Computed values

| formula | symmetry | case | functional | cell volume per atom [Å3/atom] | observed |
|---|---|---|---|---|---|
| InPS2Se2 | P1 | - | DFT-LDA | 24.4 | - |
| Fr2Tl2I3Br | Pm | - | DFT (PBEsol) | 47.1 | - |
| IrNi2MgB | P4/mmm | - | OFR2 | 12.0 | - |
| ZrGaAl2 | I4/mmm | at 15 GPa | vdW-DF3-opt1 | 15.5 | - |
| zircon-type HfSiO4 | - | +1% (110) biaxial strain | SevenNet-l3i5 (machine-learned potential) | 11.1 | unstrained HfSiO4 (I41/amd): volume = 10.73 Å³/atom (diffraction) |
| NiCuTe | F-43m | -3% (001) biaxial strain | PET-OMat-S (machine-learned potential) | 16.7 | - |
| Pd2AuGaSn | P3m1 | - | DFT (r2SCAN) | 18.4 | - |
| ScPdAg4 | F-43m | - | BLYP | 19.9 | - |